DFT results

| compound | space group | functional | remark | result | experiment |
|---|---|---|---|---|---|
| tetragonal Ag2GdSi2 | #139 | r²SCAN | - | ρ × λ (worst axis) 23.8 ×10⁻¹⁶ Ω m² | - |
| cubic ScTl2LiF6 | #225 | r²SCAN | - | dNN(Sc–F) 2.03 Å; dNN(Li–F) 2.14 Å; dNN(Tl–F) 2.95 Å | - |
| cubic Cu4PdZr | #216 | r²SCAN | - | n(Zr 4d) per atom summed over filled states 3.2; zirconium 4d band centre (filled states only, Fermi level at zero) -2.60 eV; n(Pd 4d) per atom summed over filled states 9.3; palladium 4d band centre (filled states only, Fermi level at zero) -3.11 eV; n(Cu 3d) per atom summed over filled states 9.7; copper 3d band centre (filled states only, Fermi level at zero) -3.23 eV | - |
| orthorhombic Ru3ZrSc2Ge3 | #38 | r²SCAN | - | stiffness coefficient c11 218 GPa; stiffness coefficient c12 123 GPa; stiffness coefficient c13 131 GPa; stiffness coefficient c22 302 GPa; stiffness coefficient c23 106 GPa; stiffness coefficient c33 292 GPa | - |
| rhombohedral In2ZnS4 | #160 | r2SCAN+rVV10 shifted to the HSE06 gap | - | long-wavelength refractive index 2.58; electronic contribution to the dielectric constant 6.66; n at 589 nm 2.81; optical birefringence (λ → ∞) 0.181; birefringence Δn at 589 nm 0.415; E_onset (direct absorption, α = 1/μm) 1.68 eV | In2ZnS4 (layered): electronic permittivity = 6 (in the basal plane, 300 K, infrared) |
| trigonal GaSrGe2 | #164 | r²SCAN | - | strontium 4d density of states at the Fermi energy per eV per strontium atom 0.099; gallium 4s density of states at the Fermi energy per eV per gallium atom 0.064; gallium 4p density of states at the Fermi energy per eV per gallium atom 0.059; germanium 4s density of states at the Fermi energy per eV per germanium atom 0.021; germanium 4p density of states at the Fermi energy per eV per germanium atom 0.11 | - |
| tetragonal Au2MgSc2 | #127 | r²SCAN | - | E_form -0.75 eV/atom | - |
| monoclinic BeLiRbH4 | #11 | r²SCAN | - | computed bandgap energy 5.46 eV | - |
| D023 Al3Zr | #139 | r²SCAN | - | ρ × λ (worst axis) 30.9 ×10⁻¹⁶ Ω m² | - |
| tetragonal ZnCoCa2C | #123 | r²SCAN | - | Co NQCC (absolute value) 99.0 MHz; maximum cobalt nuclear quadrupole resonance (NQR) frequency 21.2 MHz; electric field gradient Vzz at Zn -3.50 ×10²¹ V/m²; asymmetry parameter of the electric field gradient at Zn 0.06; Zn NQCC (absolute value) 10.3 MHz; maximum zinc nuclear quadrupole resonance (NQR) frequency 3.10 MHz | - |
| orthorhombic VBiO4 | #52 | r²SCAN | - | volume per atom 13.0 A^3/atom | VBiO4 (Pbcn): volume = 13.44 Å³/atom (diffraction) |
| Y2Te2Se | Ibam | r2SCAN+rVV10 | - | mean Bader charge on yttrium atoms 1.90 e; mean Bader charge on tellurium atoms -1.26 e; mean Bader charge on selenium atoms -1.26 e | - |
| Ti6Ni5Ga | P-1 | r²SCAN | - | E_form -0.39 eV/atom | - |
| Ba2CuO2F | R-3m | r²SCAN | - | dE_g/dP -28.2 meV/GPa; computed band-gap deformation potential dE_g/d ln V 1.29 eV; computed volume deformation potential of the minimum direct band gap 1.18 eV; bulk modulus under hydrostatic loading 45.8 GPa | - |
| cubic ZnRuNiNb | #216 | r²SCAN | - | density of states at the Fermi level 0.63 per eV per atom | - |
| monoclinic DySm2Li3Te6 | #12 | r2SCAN+rVV10 | 4f levels left out | computed bandgap energy 1.11 eV | - |
| VRhIr2 | Amm2 | r²SCAN | - | dNN(V–Ir) 2.65 Å; dNN(V–Rh) 2.66 Å | - |
| LaGa3SnS7 | P21/c | r²SCAN | - | hole mass along the a-axis 3.8 m_e; effective mass of holes in the b direction 5.6 m_e; effective hole mass along the ab-plane normal 7.5 m_e | - |
| trigonal In2Bi2Te5 | #164 | r2SCAN+rVV10 | - | real dielectric function ε1(633 nm) 0.47; imaginary relative permittivity (2nk) at 633 nm 30 | - |
| NaNiPaSe3 | Cmcm | r²SCAN | - | n(Ni 3d) per atom summed over filled states 8.9; Ni 3d-band center vs. VBM (occupied states) -1.23 eV; n(Pa 6d) per atom summed over filled states 2.9; n(Pa 5f) per atom summed over filled states 1.7; Pa 5f-band center vs. VBM (occupied states) -1.63 eV; n(Se 4p) per atom summed over filled states 4.5 | - |
| CuMnP2S6 | C2 | r2SCAN+rVV10 | - | E_form -0.46 eV/atom | - |
| monoclinic Y2Rb3SbTe6 | #12 | r2SCAN+rVV10 | - | average electron effective mass 1.40 m_e | - |
| orthorhombic ThGdB8 | #65 | r²SCAN | - | density of states at the Fermi energy including spin-orbit interaction 0.16 per eV per atom | - |
| rhombohedral Sn4AlPd2 | #166 | r²SCAN | - | electric field gradient Vzz at Pd 0.25 ×10²¹ V/m²; asymmetry parameter of the electric field gradient at Pd 0.00; Pd NQCC (absolute value) 3.98 MHz; maximum palladium nuclear quadrupole resonance (NQR) frequency 1.19 MHz; electric field gradient Vzz at Al -3.29 ×10²¹ V/m²; asymmetry parameter of the electric field gradient at Al 0.00 | - |
| C16H20Cl2CuN8O6 | P-1 | r2SCAN+rVV10 | - | volume per atom 9.2 A^3/atom | - |
| monoclinic Hf2NpLi3S6 | #12 | r²SCAN | - | computed fundamental gap including spin–orbit effects 0.00 eV | - |
| K2ReCl5F | I4mm | r2SCAN+rVV10 | - | n(F 2p) per atom summed over filled states 5.6; F 2p-band center vs. VBM (occupied states) -4.54 eV | - |
| tetragonal MoRb2I2Cl4 | #139 | HSE06 | - | computed bandgap energy 1.36 eV | - |
| hexagonal Sc4C2BiAs | #187 | r²SCAN | - | σ_abs/V for a small spherical nanoparticle in water at λ = 400–700 nm 18 μm²/μm³; σ_abs/V for a small spherical nanoparticle in water at λ = 700–1350 nm 7.3 μm²/μm³ | - |
| Co5Si3 | P63/mcm | r²SCAN | - | reflectivity for light of wavelength 450 nm 43 %; reflectivity for light of wavelength 550 nm 47 %; reflectivity for light of wavelength 633 nm 50 %; reflectivity for light of wavelength 650 nm 50 % | - |
| trigonal Ga3AuY2 | #156 | r²SCAN | - | mean Bader charge on yttrium atoms 1.66 e; mean Bader charge on gold atoms -1.61 e; mean Bader charge on gallium atoms -0.57 e | - |
| tetragonal Sn3Ni12Fe | #123 | r²SCAN | - | plasma frequency 2.37 eV; rms electron group velocity at EF 2.43 ×10⁵ m/s; ρλ 27.0 ×10⁻¹⁶ Ω m²; lowest Drude plasma frequency 1.82 eV; largest principal value of ωp 2.61 eV; resistivity scaling figure of merit ρλ for the best axis 22.5 ×10⁻¹⁶ Ω m² | - |